First-principles data

orthorhombic Rb₂Ag₂HfSe₄ (space group #21), constrained to the Rb₂Ag₂HfS₄ lattice by GW (G0W0@HSE06) -> calculated bandgap 3.14 eV
TiGeO4 (space group Cmmm) by PBEsol (remark: doubtful) -> low-frequency dielectric constant 65.5
trigonal Ga₃BN₂P₂ (space group #156) by RPA@r²SCAN -> formation energy per atom -0.33 eV per atom
monoclinic CsLiTeBr₄Cl₂ (space group #5), at p = 8 GPa by HSE06 -> crystallographic density D_x 4.770 g cm⁻³, mean nearest-neighbor separation 2.570 angstrom, distance from cesium to the closest atom in its first coordination shell 3.081 angstrom, longest Cs–X distance (X = first-shell neighbor) 3.337 angstrom, volume change -32.30 %
C15 PuNi₂ (space group #227) by HISS -> calculated bandgap 0.00 eV
monoclinic MnAu₃Ga (space group #11), without spin polarization by r²SCAN -> DOS near E_F (about ±0.2 eV) 1.147 states/eV per atom
Nb3AlN2 (space group P63/mmc) by SevenNet-l3i5 (machine-learned potential) -> elastic stiffness constant C44 97.09 GPa, Poisson's ratio ν_H in the Hill approximation 0.331, longitudinal sound velocity v_l (polycrystalline) 6.132 km/s, transverse sound velocity v_t of the polycrystalline aggregate 3.080 km/s, Debye temperature from elastic wave velocities 435.4 K
CuAu-ordered copper indium sulfide by HSE06 -> calculated E_g^dir 1.252 eV, median energy of optical transitions 6.457 eV [experimental value: CuInS2 (chalcopyrite, I-42d): band gap = 1.53 eV (single crystal, 300 K, spectroscopic ellipsometry)]
monoclinic Ag₂AuSb₄ (space group #12), biaxial ε_∥ = -0.5%, (001) plane by r²SCAN+SOC -> DOS near E_F (about ±0.2 eV) 0.497 states/eV per atom
trigonal ordered In₀.₆₂₅Ga₀.₃₇₅Se (space group #156) by PBEsol -> calculated E_g^dir 0.401 eV
rhombohedral La₂Co₂Si (space group #166) by MACE-MPA-0 (machine-learned potential) (remark: doubtful: the cell is unstable against strain in DFT) -> elastic stiffness constant C44 10.67 GPa, Poisson's ratio ν_H in the Hill approximation 0.312, longitudinal sound velocity v_l (polycrystalline) 3.698 km/s, transverse sound velocity v_t of the polycrystalline aggregate 1.933 km/s, Debye temperature from elastic wave velocities 227.2 K
orthorhombic cadmium titanate (CdTiO₃) (space group #62) by PBEsol -> Debye temperature from elastic wave velocities 569.1 K
Fe (space group Fm-3m), +1.5% uniaxial strain along [111], other dimensions held by r²SCAN (remark: doubtful) -> largest local spin magnetic moment μ_spin 2.952 μ_B, E(ε) − E(0) 2.290 meV/atom, uniaxial stress σ (positive in tension) 3.937 GPa [experimental value: unstrained Fe (γ (fcc)): ordered moment = 0.7 μB (for Fe, precipitates in fcc copper, 1.5-4.6 K, neutron diffraction)]
cubic cesium hexachlorotantalate (CsTaCl₆) (space group #216) by MS-B86bl (remark: doubtful) -> direction-averaged hole mass m_h (harmonic mean) 6.057 m_0
hexagonal Ni₆In₂SnSb (space group #187) by SCAN -> DOS near E_F (about ±0.2 eV) 0.578 states/eV per atom
orthorhombic MgScPt₄Si₂ (space group #38) by PET-OMAD-S (machine-learned potential) -> formation energy per atom -0.99 eV per atom